With GFN1-xTB (tight binding), we obtain for InGa2As3 [Imm2, no. 44] (under 1.5 GPa pressure) a V/N of 23.8 Å³ per atom. With DFT-PBEsol, we obtain for half-Heusler ScPdSb a V/N of 20.8 Å³ per atom. With DFT-PBEsol, we obtain for In5BN4P2 [P3m1, no. 156] (+1% isotropic strain within the (0001) plane) a V/N of 16.6 Å³ per atom. Experimentally, BP (F-43m) has a volume of 11.68 Å³/atom (diffraction). Calculations on wurtzite boron monophosphide with WC yield a V/N of 11.6 Å³ per atom. When PbTiO3 (P4mm) is measured, the volume is 12.66 Å³/atom (90 K, diffraction). Calculations on cubic perovskite lead(II) titanate (relaxed from Pm-3m) with DFT-PBE yield a V/N of 12.5 Å³ per atom. With PBE+U, we obtain for Ni4OF6 [P63mc, no. 186] a V/N of 10.7 Å³ per atom. Calculations on CuZr [Cmcm, no. 63] with EAM (force field) (remark: doubtful: it relaxed to a cell whose proportions differ from the given one's by over 8%) yield a V/N of 18.2 Å³ per atom. With SevenNet-0 (machine-learned potential), we obtain for CoAl4 [R-3m] a V/N of 15.0 Å³ per atom. Calculations on Ga4NSb3 [P-4m2, no. 115] with MACE-MPA-0 (machine-learned potential) (remark: doubtful: it relaxed to a cell whose proportions differ from the given one's by over 8%) yield a V/N of 24.1 Å³ per atom. Calculations on SnGe [P63/mmc, no. 194] with GFN1-xTB (tight binding) (remark: doubtful: it relaxed to a cell whose proportions differ from the given one's by over 8%) yield a V/N of 21.3 Å³ per atom. With DFT-PBE, we obtain for HfZr4N5 [R-3m] (-1.5% uniaxial strain along [0001]) a V/N of 12.0 Å³ per atom. With PET-OMat-S (machine-learned potential), we obtain for MoCo2 [Fd-3m, no. 227] a V/N of 12.0 Å³ per atom. Calculations on InAl3O6 [R3, no. 146] (+1.5% isotropic strain within the (11-20) plane) with SevenNet-0+D3(BJ) (machine-learned potential) yield a V/N of 9.7 Å³ per atom. With MACE-MPA-0 (machine-learned potential), we obtain for MnPdNi2 [R3m] (remark: not the ground state) a V/N of 12.9 Å³ per atom. With PET-MAD-S 1.6 (machine-learned potential), we obtain for HfNb3N4 [Pmm2, no. 25] (-1.5% isotropic strain within the (010) plane) a V/N of 10.6 Å³ per atom. When unstrained ZnCO3 (R-3c) is measured, the volume is 9.39 Å³/atom (diffraction). With DFT-PBEsol, we obtain for smithsonite (ZnCO3) [R-3c] (+1.5% uniaxial strain along [1-100]) a V/N of 9.4 Å³ per atom. Calculations on BST 50/50 (BaSrTi2O6) [P4/mmm, no. 123] (ε_[001] = +1.5%, uniaxial) with PET-OMAD-S (machine-learned potential) yield a V/N of 12.3 Å³ per atom. With PET-OMat-S (machine-learned potential), we obtain for bismuth manganese trioxide (BiMnO3) [R3m, no. 160] a V/N of 13.3 Å³ per atom. Calculations on MgZr2O5 [Cmcm, no. 63] (-0.75% isotropic strain within the (001) plane) with MACE-MPA-0 (machine-learned potential) yield a V/N of 13.9 Å³ per atom. Calculations on NaBiS2 [P4/mmm] with DFT (r2SCAN) yield a V/N of 22.8 Å³ per atom. Calculations on TeSiO4 [Cmmm, no. 65] with DFT-PBEsol yield a V/N of 11.0 Å³ per atom. Calculations on Ba2SiVS6 [P-3m1, no. 164] with MACE-MPA-0 (machine-learned potential) yield a V/N of 22.5 Å³ per atom. Calculations on YGdO3 [P3m1, no. 156] (ε_[1-100] = +1%, uniaxial) with PET-OMat-S+D3(BJ) (machine-learned potential) yield a V/N of 13.8 Å³ per atom. Calculations on InAl2P3 [P3m1, no. 156] (ε_[1-100] = +2%, uniaxial) with DFT-PBE yield a V/N of 22.8 Å³ per atom.